First-principles data

* ZnY2Se4 (I-42m): DFT (LDA) electron effective mass m* 0.76 mₑ
* rhombohedral BiFeO3, at 15 GPa: DFT (PBE) reciprocal of the direction-averaged inverse hole effective mass 2.986 mₑ, largest atomic spin magnetic moment 3.560 μ_B; vs measured: BiFeO3 (rhombohedrally distorted perovskite, R3c) at ambient pressure: ordered moment 4.11 μB (single crystal, for Fe)
* KBiHf2O6 (Pmm2): hybrid DFT (HSE06) calculated energy band gap 4.49 eV
* Si (Ia-3), +3% biaxial strain in the (001) plane: DFT (PBEsol) (remark: without LO-TO splitting) top zone-centre optical mode 433 cm⁻¹; vs measured: unstrained Si (Fd-3m): highest zone-centre phonon 520 cm⁻¹ (Raman scattering)
* Ba2AsSbS6 (Fm-3m): PET-OMat-S (machine-learned potential) min. optical phonon freq. at Γ (imag. as negative) -148.5 cm⁻¹
* PdCrO2 (C2/m), +1% biaxial strain in the (001) plane: PET-OMat-S (machine-learned potential) (remark: doubtful) volume per atom 12.0 Å³/atom
* GaBNP (P-6m2), +1.2% biaxial strain in the (0001) plane: PBE+D3(BJ) volume per atom 15.2 Å³/atom
* Cs4WSeO6 (P3): DFT (r2SCAN) calculated energy band gap 2.80 eV
* zinc-blende AlP (F-43m), +2% biaxial strain in the (001) plane: DFT (PBEsol) (remark: without LO-TO splitting) top zone-centre optical mode 428 cm⁻¹; vs measured: unstrained AlP (zincblende, F-43m): zone-centre TO phonon 54.5 meV, or 440 cm⁻¹
* ordered Sn0.75Ge0.25Se (Pm), +1% biaxial strain in the (001) plane: optB88-vdW E(ε) − E(0) 1.321 meV per atom, average in-plane stress (σxx + σyy)/2 (tensile > 0) 0.732 GPa
* ordered Si0.5Ge0.5 (P-6m2): GW (G0W0@PBE) calculated min. direct gap 0.780 eV
* h-BN (P6_3/mmc), +1.5% biaxial strain in the (0001) plane, other dimensions held: DFT (LDA) calculated min. direct gap 3.265 eV; vs measured: BN (hexagonal (layered), P63/mmc): smallest direct gap 6.42 eV (film, 300 K, photocurrent excitation spectroscopy)
* Pb2ZrSnO6 (P4mm): HSE06@PBE calculated min. direct gap 3.762 eV
* ordered Cd0.5Zn0.5S (R3m): PET-MAD-S 1.6 (machine-learned potential) volume per atom 22.4 Å³/atom
* PtPdGeSi (Pmc2_1), +0.8% uniaxial strain along [001]: MACE-MPA-0 (machine-learned potential) volume per atom 15.8 Å³/atom
* ordered Sn0.5Si0.5O2 (Cmmm): GW (G0W0@PBE) calculated energy band gap 4.14 eV